Ga2Na2GeS6 (space group Fdd2, no. 43) / optB86b-vdW / computed minimum vertical gap between the valence and conduction bands: 2.59 eV [expt.: band gap 3.1 eV]
pyrophanite (manganese titanate) / PBE+D3 (remark: D3 may have made this false) / E_form: -2.47 eV atom⁻¹ [expt.: formation enthalpy -1358.6 kJ/mol (pyrophanite, 298.15 K)]
chalcopyrite lithium gallium telluride (space group I-42d, no. 122) / PBE0 / volume: 29.9 A^3/atom
A15 V3Ge (space group Pm-3n, no. 223) / optB86b-vdW / volume: 13.2 A^3/atom [expt.: volume 13.65 Å³/atom (diffraction)]